Nb6IrGa (Pm-3) was studied in DFT (r2SCAN) (remark: metallic, and in good metals electrons carry most of the heat), where its ratio of bulk to shear moduli (K/G) equals 2.19, its v_l equals 5.73 km s⁻¹, its transverse elastic wave velocity v_t equals 3.05 km s⁻¹, its average sound velocity equals 3.41 km s⁻¹, its T_D equals 394 K and its minimum lattice thermal conductivity equals 0.99 W/m-K.

Within DFT (r2SCAN), Cr8ZnAl3 (P4/mmm) (remark: metallic, and in good metals electrons carry most of the heat) is found to have a ratio of bulk to shear moduli (K/G) of 1.01, a v_l of 6.68 km s⁻¹, a transverse elastic wave velocity v_t of 4.37 km s⁻¹, an average sound velocity of 4.79 km s⁻¹, a T_D of 599 K and a minimum lattice thermal conductivity of 1.5 W/m-K.

GdTaO4 (P2/c) was studied in DFT (r2SCAN), where its ratio of bulk to shear moduli (K/G) equals 2.14, its v_l equals 5.41 km s⁻¹, its transverse elastic wave velocity v_t equals 2.90 km s⁻¹, its average sound velocity equals 3.24 km s⁻¹, its T_D equals 415 K and its minimum lattice thermal conductivity equals 1.2 W/m-K.

Within DFT (r2SCAN), Ta2Se2S (P21/m) (remark: metallic, and in good metals electrons carry most of the heat) is found to have a ratio of bulk to shear moduli (K/G) of 1.59, a v_l of 4.07 km s⁻¹, a transverse elastic wave velocity v_t of 2.38 km s⁻¹, an average sound velocity of 2.64 km s⁻¹, a T_D of 292 K and a minimum lattice thermal conductivity of 0.68 W/m-K.

chalcopyrite BeSnAs2 was studied in DFT (r2SCAN), where its ratio of bulk to shear moduli (K/G) equals 1.46, its v_l equals 5.01 km s⁻¹, its transverse elastic wave velocity v_t equals 3.00 km s⁻¹, its average sound velocity equals 3.32 km s⁻¹, its T_D equals 351 K and its minimum lattice thermal conductivity equals 0.77 W/m-K.

Within DFT (r2SCAN), WMnNi2 (I4/mmm) (remark: metallic, and in good metals electrons carry most of the heat) is found to have a ratio of bulk to shear moduli (K/G) of 2.09, a v_l of 5.43 km s⁻¹, a transverse elastic wave velocity v_t of 2.93 km s⁻¹, an average sound velocity of 3.27 km s⁻¹, a T_D of 424 K and a minimum lattice thermal conductivity of 1.2 W/m-K.

Sc6SbAs5 (C2/m) was studied in DFT (r2SCAN) (remark: metallic, and in good metals electrons carry most of the heat), where its ratio of bulk to shear moduli (K/G) equals 1.56, its v_l equals 5.71 km s⁻¹, its transverse elastic wave velocity v_t equals 3.35 km s⁻¹, its average sound velocity equals 3.72 km s⁻¹, its T_D equals 399 K and its minimum lattice thermal conductivity equals 0.90 W/m-K.

Ir2ZnSi (P4/mmm) was studied in DFT (r2SCAN) (remark: metallic, and in good metals electrons carry most of the heat), where its ratio of bulk to shear moduli (K/G) equals 2.44, its v_l equals 4.97 km s⁻¹, its transverse elastic wave velocity v_t equals 2.56 km s⁻¹, its average sound velocity equals 2.86 km s⁻¹, its T_D equals 359 K and its minimum lattice thermal conductivity equals 1.0 W/m-K.

Within r²SCAN+rVV10, KPrSiSe4 (P21) is found to have a ratio of bulk to shear moduli (K/G) of 1.72, a v_l of 3.17 km s⁻¹, a transverse elastic wave velocity v_t of 1.81 km s⁻¹, an average sound velocity of 2.01 km s⁻¹, a T_D of 196 K and a minimum lattice thermal conductivity of 0.40 W/m-K.

Ba6RhPd2Pt (R3) was studied in DFT (r2SCAN) (remark: metallic, and in good metals electrons carry most of the heat), where its ratio of bulk to shear moduli (K/G) equals 2.69, its v_l equals 2.60 km s⁻¹, its transverse elastic wave velocity v_t equals 1.30 km s⁻¹, its average sound velocity equals 1.46 km s⁻¹, its T_D equals 128 K and its minimum lattice thermal conductivity equals 0.25 W/m-K.

MnFe3Cr2(PO4)6 (P1) was studied in r²SCAN+U, where its ratio of bulk to shear moduli (K/G) equals 3.68, its v_l equals 7.76 km s⁻¹, its transverse elastic wave velocity v_t equals 3.47 km s⁻¹, its average sound velocity equals 3.91 km s⁻¹, its T_D equals 513 K and its minimum lattice thermal conductivity equals 1.6 W/m-K.

Sc4N (C2/c) was studied in DFT (r2SCAN) (remark: metallic, and in good metals electrons carry most of the heat), where its ratio of bulk to shear moduli (K/G) equals 2.01, its v_l equals 6.27 km s⁻¹, its transverse elastic wave velocity v_t equals 3.43 km s⁻¹, its average sound velocity equals 3.83 km s⁻¹, its T_D equals 421 K and its minimum lattice thermal conductivity equals 1.0 W/m-K.

Within r²SCAN+rVV10, GeAs4Se8 (F-43m) is found to have a ratio of bulk to shear moduli (K/G) of 6.33, a v_l of 3.10 km s⁻¹, a transverse elastic wave velocity v_t of 1.12 km s⁻¹, an average sound velocity of 1.27 km s⁻¹, a T_D of 129 K and a minimum lattice thermal conductivity of 0.34 W/m-K.

Within r²SCAN+rVV10, C20H40CoN4O12 (P-1) is found to have a ratio of bulk to shear moduli (K/G) of 2.27, a v_l of 3.78 km s⁻¹, a transverse elastic wave velocity v_t of 1.99 km s⁻¹, an average sound velocity of 2.22 km s⁻¹, a T_D of 323 K and a minimum lattice thermal conductivity of 1.0 W/m-K.

BaMg7Zn5 (Imm2) was studied in DFT (r2SCAN) (remark: metallic, and in good metals electrons carry most of the heat), where its ratio of bulk to shear moduli (K/G) equals 1.42, its v_l equals 4.78 km s⁻¹, its transverse elastic wave velocity v_t equals 2.88 km s⁻¹, its average sound velocity equals 3.19 km s⁻¹, its T_D equals 347 K and its minimum lattice thermal conductivity equals 0.78 W/m-K.

K2Ca4USi4O16 (P-1) was studied in DFT (r2SCAN), where its ratio of bulk to shear moduli (K/G) equals 1.97, its v_l equals 5.96 km s⁻¹, its transverse elastic wave velocity v_t equals 3.28 km s⁻¹, its average sound velocity equals 3.65 km s⁻¹, its T_D equals 446 K and its minimum lattice thermal conductivity equals 1.2 W/m-K.

ZnMo2O7 (P21) was studied in DFT (r2SCAN), where its ratio of bulk to shear moduli (K/G) equals 1.02, its v_l equals 3.20 km s⁻¹, its transverse elastic wave velocity v_t equals 2.08 km s⁻¹, its average sound velocity equals 2.29 km s⁻¹, its T_D equals 259 K and its minimum lattice thermal conductivity equals 0.59 W/m-K.

Within DFT (r2SCAN), ordered V3Ga0.5Al0.5 (Amm2) (remark: metallic, and in good metals electrons carry most of the heat) is found to have a ratio of bulk to shear moduli (K/G) of 1.87, a v_l of 6.58 km s⁻¹, a transverse elastic wave velocity v_t of 3.68 km s⁻¹, an average sound velocity of 4.09 km s⁻¹, a T_D of 509 K and a minimum lattice thermal conductivity of 1.4 W/m-K.

Ca2Ag3 (Cmce) was studied in DFT (r2SCAN) (remark: metallic, and in good metals electrons carry most of the heat), where its ratio of bulk to shear moduli (K/G) equals 2.79, its v_l equals 3.64 km s⁻¹, its transverse elastic wave velocity v_t equals 1.79 km s⁻¹, its average sound velocity equals 2.01 km s⁻¹, its T_D equals 206 K and its minimum lattice thermal conductivity equals 0.48 W/m-K.

Within DFT (r2SCAN), La3ZnGa2 (P4/mmm) (remark: metallic, and in good metals electrons carry most of the heat) is found to have a ratio of bulk to shear moduli (K/G) of 1.95, a v_l of 3.71 km s⁻¹, a transverse elastic wave velocity v_t of 2.05 km s⁻¹, an average sound velocity of 2.29 km s⁻¹, a T_D of 227 K and a minimum lattice thermal conductivity of 0.49 W/m-K.

La8P3S5 (R-3m) was studied in r²SCAN+rVV10 (remark: metallic, and in good metals electrons carry most of the heat), where its ratio of bulk to shear moduli (K/G) equals 1.77, its v_l equals 5.19 km s⁻¹, its transverse elastic wave velocity v_t equals 2.94 km s⁻¹, its average sound velocity equals 3.27 km s⁻¹, its T_D equals 328 K and its minimum lattice thermal conductivity equals 0.70 W/m-K.

lithium indium diselenide (R-3m) was studied in DFT (r2SCAN), where its ratio of bulk to shear moduli (K/G) equals 1.52, its v_l equals 3.97 km s⁻¹, its transverse elastic wave velocity v_t equals 2.35 km s⁻¹, its average sound velocity equals 2.60 km s⁻¹, its T_D equals 278 K and its minimum lattice thermal conductivity equals 0.62 W/m-K. Experiment gives LiInSe2 (Pna21) a Debye temperature of 265 K (calorimetric, adiabatic microcalorimetry from 2 K).

Sc4CuZnGa2 (R-3m) was studied in DFT (r2SCAN) (remark: metallic, and in good metals electrons carry most of the heat), where its ratio of bulk to shear moduli (K/G) equals 1.68, its v_l equals 5.57 km s⁻¹, its transverse elastic wave velocity v_t equals 3.21 km s⁻¹, its average sound velocity equals 3.56 km s⁻¹, its T_D equals 403 K and its minimum lattice thermal conductivity equals 0.96 W/m-K.

Within r²SCAN+U, thallium cobalt trichloride (Pbca) is found to have a ratio of bulk to shear moduli (K/G) of 2.86, a v_l of 2.55 km s⁻¹, a transverse elastic wave velocity v_t of 1.25 km s⁻¹, an average sound velocity of 1.40 km s⁻¹, a T_D of 143 K and a minimum lattice thermal conductivity of 0.33 W/m-K.

Within DFT (r2SCAN), YAgAu2 (Fm-3m) (remark: metallic, and in good metals electrons carry most of the heat) is found to have a ratio of bulk to shear moduli (K/G) of 6.63, a v_l of 3.17 km s⁻¹, a transverse elastic wave velocity v_t of 1.12 km s⁻¹, an average sound velocity of 1.28 km s⁻¹, a T_D of 140 K and a minimum lattice thermal conductivity of 0.41 W/m-K.

C4H8CuO6 (P-1) was studied in r²SCAN+rVV10, where its ratio of bulk to shear moduli (K/G) equals 2.37, its v_l equals 4.05 km s⁻¹, its transverse elastic wave velocity v_t equals 2.11 km s⁻¹, its average sound velocity equals 2.36 km s⁻¹, its T_D equals 334 K and its minimum lattice thermal conductivity equals 1.0 W/m-K.

BaY2Se3 (P-3m1) was studied in r²SCAN+rVV10 (remark: metallic, and in good metals electrons carry most of the heat), where its ratio of bulk to shear moduli (K/G) equals 1.89, its v_l equals 4.52 km s⁻¹, its transverse elastic wave velocity v_t equals 2.52 km s⁻¹, its average sound velocity equals 2.80 km s⁻¹, its T_D equals 278 K and its minimum lattice thermal conductivity equals 0.59 W/m-K.

Hg2As3Br (C2/c) was studied in r²SCAN+rVV10, where its ratio of bulk to shear moduli (K/G) equals 2.34, its v_l equals 3.11 km s⁻¹, its transverse elastic wave velocity v_t equals 1.62 km s⁻¹, its average sound velocity equals 1.81 km s⁻¹, its T_D equals 184 K and its minimum lattice thermal conductivity equals 0.41 W/m-K.

Within DFT (r2SCAN), La2YScS6 (P21/c) is found to have a ratio of bulk to shear moduli (K/G) of 2.22, a v_l of 5.34 km s⁻¹, a transverse elastic wave velocity v_t of 2.83 km s⁻¹, an average sound velocity of 3.17 km s⁻¹, a T_D of 326 K and a minimum lattice thermal conductivity of 0.73 W/m-K.

Within DFT (r2SCAN), Sc5Cr2C7 (Cmmm) (remark: metallic, and in good metals electrons carry most of the heat) is found to have a ratio of bulk to shear moduli (K/G) of 1.48, a v_l of 8.39 km s⁻¹, a transverse elastic wave velocity v_t of 5.00 km s⁻¹, an average sound velocity of 5.53 km s⁻¹, a T_D of 724 K and a minimum lattice thermal conductivity of 2.0 W/m-K.

VPtB (Cmcm) was studied in DFT (r2SCAN) (remark: metallic, and in good metals electrons carry most of the heat), where its ratio of bulk to shear moduli (K/G) equals 2.70, its v_l equals 5.53 km s⁻¹, its transverse elastic wave velocity v_t equals 2.75 km s⁻¹, its average sound velocity equals 3.09 km s⁻¹, its T_D equals 411 K and its minimum lattice thermal conductivity equals 1.2 W/m-K.

manganese gallate (I-4) was studied in r²SCAN+U, where its ratio of bulk to shear moduli (K/G) equals 3.07, its v_l equals 5.45 km s⁻¹, its transverse elastic wave velocity v_t equals 2.60 km s⁻¹, its average sound velocity equals 2.92 km s⁻¹, its T_D equals 365 K and its minimum lattice thermal conductivity equals 1.0 W/m-K.